- Hf$_{2}$TaMn$_{3}$ [#57]: r²SCAN+rVV10 atomic volume 16.5 Å^3/atom
- CoRu$_{3}$Sn [#8]: r²SCAN atomic volume 14.4 Å^3/atom
- alpha-ThC$_{2}$: r²SCAN+rVV10 atomic volume 15.5 Å^3/atom [experimental value: volume = 14.69 Å³/atom (diffraction)]
- Tm$_{2}$TeS$_{2}$ [#71]: r²SCAN+rVV10 atomic volume 28.3 Å^3/atom
- Hg$_{2}$Cd$_{2}$ZnSe$_{5}$ [#119]: HSEsol atomic volume 26.9 Å^3/atom
- Ag$_{2}$CdSiO$_{4}$ [#82]: HSE atomic volume 14.4 Å^3/atom
- GaO [Imm2]: HSE atomic volume 15.5 Å^3/atom
- DyBiSe$_{3}$ [#160]: rev-vdW-DF2 atomic volume 28.4 Å^3/atom
- Zr$_{8}$Ga$_{4}$CN$_{3}$ [#164]: r²SCAN atomic volume 16.3 Å^3/atom
- VW$_{2}$O$_{8}$ [#12]: r²SCAN+rVV10 atomic volume 14.1 Å^3/atom
- Y$_{18}$Cu$_{6}$TiSi$_{5}$S$_{42}$ [#146]: HSEsol atomic volume 19.4 Å^3/atom
- Y3Cu2Al7 [R-3m]: r²SCAN atomic volume 18.3 Å^3/atom